Compound; Symmetry; System; Functional; Remark; Result; experiment
cesium titanium trichloride; No. 194; ε_biax = -1.5% in the (0001) plane; vdW-DF-cx; -; "N(E) within ~0.2 eV of E_F 0.570 states/eV per atom; spin polarisation near the Fermi level 88.41 %"; -
antifluorite K2O; Fm-3m; +1.6% uniaxial strain along [111]; GGA-PBEsol; -; calculated band gap E_g 1.83 eV; -
GeSSe; -; sheet, +2.4% in-plane uniaxial strain perpendicular to the shortest lattice vector, other dimensions fixed; GGA-PBE; doubtful; EA 5.67 eV; -
KLiMn3O6; No. 5; -; GGA-PBEsol; -; formation enthalpy -1.75 eV/atom; -
CuAl3; P4/mmm; -; EAM (force field); -; cell volume per atom 15.6 Å3/atom; -
Sr3MgNb2O9; P-3m1; +1% uniaxial strain along [11-20]; GGA-PBE; -; calculated lowest direct band-gap energy E_dir 2.988 eV; -
BiFeO3; R3c; -0.5% biaxial strain in the (0001) plane; GGA-PBE; not the ground state; magnetic moment per atom 0.80 μ_B/atom; BiFeO3 (perovskite): saturation moment per atom = 0.01 μB (in a saturating field, 5 K, weak ferromagnetism of canted antiferromagnet, epitaxial film, SQUID magnetometry)
ordered In0.25Ga0.625Al0.125N; No. 8; under biaxial strain of +4.5% in the (100) plane, other dimensions fixed; GGA-PBE; -; "reciprocal of the direction-averaged inverse hole effective mass 0.233 mₑ; ΔE vs. the undeformed cell 52.97 meV/atom; mean in-plane stress (negative in compression) 13.30 GPa"; -
ordered Ga0.5Al0.5BN2; No. 8; ε_biax = -1.2% in the (001) plane; PET-OMAD-S+D3(BJ) (machine-learned potential); -; "ΔE vs. the undeformed cell 3.978 meV/atom; mean in-plane stress (negative in compression) -6.678 GPa"; -
VPtSe4; C2/m; -1.2% biaxial strain in the (100) plane; PBE+D3(BJ); -; "unit-cell edge length a 12.49 Å; b-axis length 3.513 Å; lattice parameter c 6.221 Å; volumetric mass density 7.862 g cm⁻³; mean nearest-neighbor separation 2.501 Å; shortest Pt nearest-neighbour distance 2.514 Å"; -
rhombohedral lanthanum aluminate; No. 167; +2.25% uniaxial deformation along [11-20]; MACE-MPA-0 (machine-learned potential); without LO-TO splitting; ω_max(Γ) 703 cm⁻¹; -
sodium hexafluoroindate; No. 225; -; HSE06@PBE; -; calculated lowest direct band-gap energy E_dir 6.955 eV; -
Zn4S3O; No. 8; -; PBEsol+D3; -; average electron effective mass 0.18 mₑ; -
CsCaIBr2; No. 123; -; PET-OMAD-S (machine-learned potential); -; K_0 20 GPa; -
CrSBr; Pmmn; at 2 GPa; GGA-PBEsol; -; maximum spin magnetic moment on a single atom 2.761 Bohr magnetons; CrSBr (orthorhombic FeOCl-type, Pmmn) at ambient pressure: ordered moment = 3.09 μB (for Cr, 1.8 K, neutron powder diffraction)
Na2CuSi2O6; P21/c; -; SevenNet-0 (machine-learned potential); without LO-TO splitting; ω_max(Γ) 988 cm⁻¹; -
Hf4CoIr3Sb4; No. 215; -1.5% uniaxial deformation along [111]; GGA-PBEsol; -; "reciprocal of the direction-averaged inverse hole effective mass 0.341 mₑ; ΔE vs. the undeformed cell 3.015 meV/atom; uniaxial stress (tension positive) -3.217 GPa"; -
ZrTiO4; Pnc2; -; GW (G0W0 from PBE); -; calculated band gap E_g 4.81 eV; ZrTiO4 (alloy, Pbcn): band gap = 3.65 eV (diffuse reflectance at room temperature)
TeCrO6; Amm2; on the lattice of WCrO6; SCAN; -; calculated band gap E_g 0.00 eV; -
Co2PtRuSi4; No. 6; -; PET-OMat-S (machine-learned potential); without LO-TO splitting; ω_max(Γ) 420 cm⁻¹; -
AsSbS3; -; sheet; rSCAN; doubtful: it includes the strain energy of another functional's geometry; formation enthalpy -0.11 eV/atom; -
bismuth sulfide; -; sheet, constrained to the Bi2Se3 lattice; r²SCAN; -; EA 5.64 eV; -
Ge3Si3N8; Pm; -; GGA-PBEsol; -; "shortest Ge nearest-neighbour distance 1.819 Å; maximum distance from Ge to its first-shell neighbors 1.878 Å"; -
CaMg14Nb; No. 187; -; PET-OMAD-S (machine-learned potential); -; formation enthalpy 0.08 eV/atom; -